{"formula": "Tl3SbTe3", "sg": "P1", "xc": "r2SCAN, of the electrons alone, at long wavelengths", "optical birefringence": 0.692, "n": 4.290}
{"formula": "ZnMnF4", "sg": "P-4m2", "xc": "r2SCAN+U", "net magnetic moment μ [μB per atom]": 0.0}
{"formula": "C₂NaSi", "sg": "P3̄m1", "case": "gap: HSE06, wavelength: 589, thickness: 500", "xc": "r2SCAN meta-GGA", "calculated Kane parameter E_p for the transition across the lowest direct bandgap [eV]": 5.58}
{"formula": "PrNi5As3", "sg": "Cmcm", "xc": "a learned potential, at 300 K with vibrations, on a structure that the potential relaxed and DFT didn't", "volume at 300 K from a machine-learned potential including vibrational effects [Å³ per atom]": 14.69}
{"formula": "LuInAl2", "sg": "P4/mmm", "xc": "r2SCAN meta-GGA", "average volume per atom [Å³ per atom]": 20}
{"formula": "Al₂BiTe₂", "sg": "P3̄m1", "xc": "r2SCAN+D4", "net magnetic moment μ [μB per atom]": 0.0}
{"formula": "AgIO₄", "sg": "I4₁/a", "xc": "r2SCAN+rVV10", "formation energy from the elements [eV per atom]": -0.2}
{"formula": "ScRh6SiP3", "sg": "P-6", "xc": "r2SCAN meta-GGA", "average volume per atom [Å³ per atom]": 14}
{"formula": "AsNaZn", "sg": "P4/nmm", "case": "temperature: 300", "xc": "r2SCAN meta-GGA", "r2SCAN Boltzmann-transport lattice thermal conductivity κ_l along the best-conducting direction at 300 K [W/mK]": 3.11, "average lattice thermal conductivity κ_L at 300 K without isotope scattering (Boltzmann transport equation, r2SCAN) [W/mK]": 2.65, "mode-averaged phonon linewidth normalized by frequency at 300 K with the r2SCAN meta-GGA [%]": 2.7, "four-phonon scattering rate of heat-carrying phonons normalized to their total rate at 300 K (Boltzmann equation, r2SCAN functional) [%]": 11, "phonon mean free path at which the normalized cumulative κ_L reaches 0.5 (BTE with r2SCAN, T = 300 K) [nm]": 7.8}
{"formula": "zinc-blende CdS", "sg": "F4̄3m", "xc": "strained cells' levels (r2SCAN, without spin-orbit coupling)", "deformation potential Ξ of the conduction band [eV]": 3.9}
{"formula": "K₅Sb₃", "sg": "Cmcm", "xc": "r2SCAN+rVV10", "calculated density [g/cm3]": 2.95, "cohesive energy of the solid [eV per atom]": 2.17}
{"formula": "delafossite CuScO2", "sg": "R-3m", "xc": "HSE06 hybrid DFT", "average volume per atom [Å³ per atom]": 13, "measured": "volume 12.75 Å³/atom (diffraction)"}
{"formula": "Cd₄LaPt₃", "sg": "P4/mmm", "xc": "DFT (PBEsol)", "calculated density [g/cm3]": 11.44, "electronic density of states at the Fermi level N(E_F) [per eV per atom]": 0.42}
{"formula": "wurtz-stannite CdGeLi₂O₄", "xc": "HSE06 hybrid DFT", "calculated min. direct gap [eV]": 4.34}
{"formula": "Nb₂O₁₃Ti₄", "sg": "C2/c", "xc": "r2SCAN meta-GGA", "calculated density [g/cm3]": 4.66, "ΔE vs. competing phases [meV per atom]": 20, "cohesive energy of the solid [eV per atom]": 6.75}
{"formula": "AsLiMg", "sg": "P4/nmm", "xc": "r2SCAN meta-GGA", "formation energy from the elements [eV per atom]": -0.8}
{"formula": "AgO₃TeTl", "sg": "Iba2", "xc": "r2SCAN+rVV10", "formation energy from the elements [eV per atom]": -0.8}
{"formula": "Sr2Pd2Al", "sg": "Fdd2", "xc": "r2SCAN meta-GGA", "solar absorptance α_s (flat surface) [%]": 39, "localised surface plasmon Q factor (−ε_1/ε_2) for 633 nm light": 0.67, "reflectance R at λ = 633 nm [%]": 62, "visible light transmittance of a film 10 nm thick [%]": 42, "reflectance difference between polarizations at 633 nm [points]": 15, "second-highest principal plasma energy divided by the highest": 0.78}
{"formula": "PbSeTh", "sg": "Cmcm", "xc": "r2SCAN meta-GGA", "average volume per atom [Å³ per atom]": 28}
{"formula": "Br₂Pd", "sg": "P2₁/c", "case": "gap: HSE06, wavelength: 589, thickness: 500", "xc": "r2SCAN with independent particles and HSE06's gap, at long wavelengths", "independent-particle refractive index in the long-wavelength limit": 2.99, "Δn(ω→0) in the IPA": 0.549}
{"formula": "Cu₂LiP₂", "sg": "I4/mmm", "xc": "r2SCAN+rVV10", "smallest unscreened plasma frequency for any polarisation direction [eV]": 4.87, "plasma frequency maximized over polarization directions [eV]": 5.02, "square root of the Fermi-surface average of v_F² [10⁵ m/s]": 8.43, "ρ_0λ [10⁻¹⁶ Ω m²]": 17.2, "(ρλ)_min (best transport axis) [10⁻¹⁶ Ω m²]": 16.7, "highest ρλ among the transport axes [10⁻¹⁶ Ω m²]": 17.4}
{"formula": "Li₄NpO₅", "sg": "I4/m", "xc": "PBEsol, harmonic", "maximum lattice vibrational frequency at the PBEsol level [cm⁻¹]": 741, "PBEsol frequency of the most unstable phonon mode (negative, or 0 if no mode is unstable) [cm⁻¹]": 0, "lowest non-acoustic phonon frequency at Γ using the PBEsol functional (negative values denote imaginary modes) [cm⁻¹]": 195}
{"formula": "Ca₃I₆Sb₂", "sg": "R3̄m", "xc": "optB86b-vdW", "average volume per atom [Å³ per atom]": 39}
{"formula": "P₂Si", "sg": "P3̄m1", "xc": "time-dependent LDA", "main EELS peak energy (TDDFT) [eV]": 20.0}